Computed values

According to HSE06@PBE, zinc blende MgO(110) (8.2-Å-thick slab) has a theoretical smallest direct gap of 4.546 eV. Measurements on bulk MgO (Fm-3m) find a band gap of 7.8 eV.